First-principles data

PET-OMat-S (machine-learned potential) run on orthorhombic Ag3 Cs2 Na1 Rb2 S4 (Fmm2) (remark: without LO-TO splitting) finished: maximum zone-center phonon frequency (no LO-TO splitting) = 217 1/cm
PET-OMAD-S (machine-learned potential) run on orthorhombic N4 Ta1 W3 (Amm2) finished: Voigt–Reuss–Hill shear modulus = 142.4 GPa, Hill Young's modulus EH = 376.3 GPa, νH = 0.322, longitudinal sound speed in the polycrystalline material = 5.822 km s⁻¹, isotropic aggregate VS = 2.986 km s⁻¹, Debye temperature from elastic constants = 458.4 K
r2SCAN run on tetragonal Ge2 Ru2 Sc1 Sr1 (P4mm) finished: average DOS within approximately ±0.2 eV of the Fermi level = 0.513 states/eV per atom, free-carrier plasma energy averaged over all directions = 2.509 eV, Drude ħω_p (ab-plane component) = 2.609 eV, intraband plasma energy for polarisation parallel to the c axis = 2.296 eV, bulk resistivity × MFP, directional mean = 25.45 10⁻¹⁶ Ω m², ρ0λ within the basal plane = 23.45 10⁻¹⁶ Ω m²
r2SCAN+D3(BJ) run on ε-InSe, (0001) biaxial strain, ε = +1.2% finished: lattice parameter a = 4.072 Å, c = 16.71 Å, crystallographic density Dx = 5.365 g cm⁻³, mean distance to the closest neighbouring atom = 2.656 Å, shortest In nearest-neighbour distance = 2.656 Å, maximum first-shell In–neighbour separation r_max = 2.789 Å; vs experiment: unstrained InSe (P-6m2): a = 4.005, c = 16.64 Å (X-ray diffraction); unstrained InSe (phase not stated): density = 5.55 g/cm³
SevenNet-l3i5+D3(BJ) (machine-learned potential) run on PNO2F6 (C2/m) (remark: doubtful: it relaxed to a cell whose proportions differ from the given one's by over 8%) finished: Voigt–Reuss–Hill shear modulus = 8.52 GPa, Hill Young's modulus EH = 22.44 GPa, νH = 0.317
LDA run on wurtzite BeO (P63mc), -1.5% biaxial strain in the (11-20) plane finished: strain-induced change in total energy = 5.113 meV per atom, mean in-plane stress σ∥ (positive = tensile) = -7.871 GPa
HSEsol run on orthorhombic P2 Ta1 (Immm) finished: average DOS within approximately ±0.2 eV of the Fermi level = 0.074 states/eV per atom
r2SCAN run on MgNb2Ni3 (P4/mmm), -0.8% biaxial strain in the (001) plane finished: lattice parameter a = 2.743 Å, c = 10.99 Å, crystallographic density Dx = 7.752 g cm⁻³, mean distance to the closest neighbouring atom = 2.658 Å, shortest Ni nearest-neighbour distance = 2.637 Å, maximum first-shell Ni–neighbour separation r_max = 2.743 Å
r2SCAN run on wakefieldite (YVO4), +1% uniaxial strain parallel to [001] finished: atomic volume = 13.4 Å^3/atom; vs experiment: unstrained YVO4 (I41/amd): volume = 13.28 Å³/atom (diffraction)
PBEsol run on orthorhombic Hf1 O6 Pb2 Ti1 (Imm2), under 4 GPa finished: atomic volume = 13.6 Å^3/atom
r2SCAN run on monoclinic ordered AlP0.6As0.4 (Cm), under 2 GPa finished: atomic volume = 21.0 Å^3/atom
TASK run on rhombohedral Ag1 Bi1 Br6 Na2 (R3) finished: hole effective mass (harmonic mean over directions) = 0.922 m0
r2SCAN run on hexagonal Al1 As1 Ca3 O3 (P6_3/mmc) finished: calculated bandgap = 1.37 eV
HSE06 run on orthorhombic As1 Ga1 In4 P4 (Imm2) finished: atomic volume = 25.1 Å^3/atom
SCAN0 run on rhombohedral Ba3 La4 O9 (R32) finished: calculated minimum vertical band gap = 5.258 eV
PBEsol run on triclinic C1 O8 Si3 (P1) finished: Voigt–Reuss–Hill shear modulus = 25.02 GPa, Hill Young's modulus EH = 65.69 GPa, maximum zone-centre vibrational frequency of the computational cell = 1195 1/cm, SiO2–CO2 mixing energy (P1 endmembers as reference) = 41.29 meV per atom, νH = 0.313, longitudinal sound speed in the polycrystalline material = 6.450 km s⁻¹
RPA@r2SCAN run on NaKO (R3m) (remark: doubtful: it includes the strain energy of another functional's geometry) finished: E_form = -1.25 eV atom⁻¹
MACE-MPA-0 (machine-learned potential) run on CaBi2SnO6 (R3) finished: E_form = -1.88 eV atom⁻¹
PBEsol run on tetragonal Hg1 Mg1 Se4 Zn2 (I-42m) finished: hole effective mass (harmonic mean over directions) = 0.223 m0, Voigt–Reuss–Hill shear modulus = 20.12 GPa, Hill Young's modulus EH = 53.93 GPa, C11 = 70.48 GPa, C12 = 47.47 GPa
PET-MAD-S 1.6 (machine-learned potential) run on monoclinic Ba2 Cd1 Pt2 Zn1 (C2/m) finished: E_form = -0.72 eV atom⁻¹
EV93 run on tetragonal Mn1 O6 Sr2 Te1 (I4/m) (remark: not the ground state) finished: net magnetization = 0.50 μB per atom
mBJ run on trigonal Ba3 Hf1 O9 Sn1 Zr1 (P3m1) (remark: doubtful) finished: hole effective mass (harmonic mean over directions) = 1.431 m0
PBEsol run on Cu2AsTe (P-6m2), on the lattice of Pd2AsTe finished: ρ0λ within the basal plane = 9.846 10⁻¹⁶ Ω m², c-axis resistivity–mean free path product = 6.553 10⁻¹⁶ Ω m²
SevenNet-l3i5 (machine-learned potential) run on tetragonal Al2 Co1 (P4/mmm) finished: bulk elastic modulus = 127 GPa
HSE06 run on tetragonal Ni2 Si2 Y1 (I4/mmm), +2% biaxial (110) strain at constant perpendicular cell length finished: average DOS within approximately ±0.2 eV of the Fermi level = 0.434 states/eV per atom, strain-induced change in total energy = 11.73 meV per atom, mean in-plane stress σ∥ (positive = tensile) = 6.022 GPa
r2SCAN run on RuB (P-6m2), +2% biaxial strain in the (10-10) plane, other dimensions held (remark: without LO-TO splitting) finished: maximum zone-center phonon frequency (no LO-TO splitting) = 506 1/cm
WC run on tetragonal Al1 Pb1 Re1 (I4mm) finished: calculated bandgap = 0.00 eV
PBEsol run on tetragonal In2 S1 Sn1 (I-42d), +1.5% uniaxial strain parallel to [110] (remark: without LO-TO splitting) finished: maximum zone-center phonon frequency (no LO-TO splitting) = 226 1/cm
MACE-MPA-0 (machine-learned potential) run on Ga2SbS4 (I4/m), +2.4% biaxial strain in the (001) plane finished: lowest zone-center optical phonon frequency (negative if imaginary) = -58.79 1/cm
rVV10 run on trigonal S2 Se3 Te1 Ti3 (P3m1), applied [11-20]–[1-100] shear of +1.8% finished: average DOS within approximately ±0.2 eV of the Fermi level = 0.388 states/eV per atom, strain-induced change in total energy = 0.899 meV per atom, shear stress component = 0.704 GPa
r2SCAN+rVV10 run on Ti2ZnN MAX phase finished: atomic volume = 12.9 Å^3/atom
HSE12s run on trigonal Bi1 Ga1 In1 P1 (P3m1) (remark: without LO-TO splitting) finished: maximum zone-center phonon frequency (no LO-TO splitting) = 328 1/cm